Calculated properties

formula	symmetry	theory	formation enthalpy [eV per atom]	experiment
Rb2Na2BaF7	C2/m	r2SCAN	-2.97	-
Ti2AuC MAX phase	-	r2SCAN	-0.73	-
Mg14NiCu	Amm2	r2SCAN	0.03	-
C24H24Cl6Cu2N4O8	P-1	r2SCAN+rVV10	-0.30	-
NaH2AsO4·H2O	P2_1/m	r2SCAN+rVV10	-1.36	-
Cu2TiF8	C2/m	r2SCAN	-2.62	-
HfNbMn2	I4/mmm	r2SCAN	-0.02	-
L12 hafnium trialuminide	Pm-3m	r2SCAN	-0.41	HfAl3 (I4/mmm): formation enthalpy = -148 kJ/mol (powder, 300 K, high-temperature direct drop calorimetry)
FeW3(PO4)6	P1	r2SCAN+U	-2.31	-
Ca5MnCl12	C2/m	r2SCAN+U+rVV10	-2.52	-
CaAg5In2	Immm	r2SCAN	-0.13	-
LiPuSnCl6	P-31c	r2SCAN+rVV10	-1.93	-
Ba2SrPt2	P4/mbm	r2SCAN	-0.74	-
K3(B12H12)Br	R-3m	r2SCAN	-0.52	-
MgHfCo2	P4/mmm	r2SCAN	-0.11	-
ScTa2NbC4	P2/m	r2SCAN	-0.79	-
Tl3CoCl6	Cmc2_1	r2SCAN+U+rVV10	-0.97	-
KPb2BiCl8	P2/m	r2SCAN+rVV10	-1.48	-
Yb2Tl	Pnma	r2SCAN	-0.44	-
ZnCo2Se4	Fd-3m	r2SCAN	-0.46	-
Y6Fe2Sn	Immm	r2SCAN	-0.19	-
Co2RuTa4Se12	C2/m	r2SCAN+rVV10	-0.71	-
K2ZnI2Br2	Ama2	r2SCAN+rVV10	-1.44	-
Sc8PtIn3	P6_3mc	r2SCAN	-0.62	-